Crystal; Symmetry; System; Theory; Remark; Result; expt.
hexagonal EuRu6Ga3Ge; P-6m2, No. 187; -; PBE+U; -; formation energy -0.03 eV/atom; -
hexagonal CaGa2; P6_3/mmc, No. 194; +2% equibiaxial strain in (0001); r2SCAN meta-GGA; -; volume 21.5 Å³/atom; -
rhombohedral InGaZnO4; R3m, No. 160; +1.6% equibiaxial strain in (0001); HSE06 hybrid DFT; -; computed band gap 2.76 eV; unstrained InGaZnO4 (R-3m): band gap 3.27 eV (powder, optical gap)
LiNbO3-type ZnGeO3; -; +1% equibiaxial strain in (0001); DFT (PBEsol); -; volume 9.7 Å³/atom; -
orthorhombic Ag6Cu6Sn3Sb; Pmm2, No. 25; -; DFT-LDA; doubtful: it includes the strain energy of another functional's geometry; formation energy 0.10 eV/atom; -
monoclinic InAlB2N4; Pm, No. 6; +3% equibiaxial strain in (010); DFT (PBE); -; "energy relative to the unstrained cell 22.23 meV/atom; mean in-plane stress, positive in tension 11.27 GPa"; -
monoclinic TiPtS2Se2; C2/m, No. 12; lattice parameters set to SnPtS2Se2 values; PBE+D3(BJ); -; "mean distance to the nearest neighbour 2.481 Å; mean distance from the Ti site to its 6 nearest neighbours 2.531 Å"; -
MgCd4O5; R3m; -; r2SCAN meta-GGA; -; mean electron effective mass 0.10 m_e; -
trigonal SrCuMnF6; P-31c, No. 163; -; PBE+U; -; volume 15.2 Å³/atom; -
tetragonal K2Zn6O7; P4_2/mnm, No. 136; -1.6% equibiaxial strain in (001); DFT (PBEsol); -; computed smallest direct gap 0.866 eV; -
hexagonal Sc2GaAlO6; P-6m2, No. 187; -2.25% strain along the [1-100] axis, no transverse cell relaxation; r2SCAN meta-GGA; -; "mean distance to the nearest neighbour 1.922 Å; shortest distance from O to its first shell of neighbours 1.849 Å; longest distance from O to its first shell of neighbours 2.121 Å"; -
monoclinic InBAlN3; P2_1, No. 4; uniaxially strained by -2.4% along [010]; DFT (PBEsol); -; volume 9.8 Å³/atom; -
cubic Cs; Im-3m, No. 229; -; DFT (PBEsol); -; "density of states within about 0.2 eV of the Fermi level 1.266 states/eV per atom; mean Fermi velocity 5.360 10⁵ m/s"; -
trigonal Pb3ZrSn2O9; P-3m1, No. 164; -; PBE0; -; computed band gap 4.63 eV; -
NaFeO2; C2/m; +2% biaxial strain in the (001) plane, other dimensions held; DFT (PBEsol); -; net magnetic moment 0.00 μB/atom; unstrained NaFeO2 (R-3m): saturation moment per atom 1.25 μB (in a saturating field, pulsed-field magnetization to 25 T)
cubic ordered Si0.375Ge0.625; P-43m, No. 215; -; DFT-LDA; -; hole mass (harmonic mean over directions) 0.126 m_e; -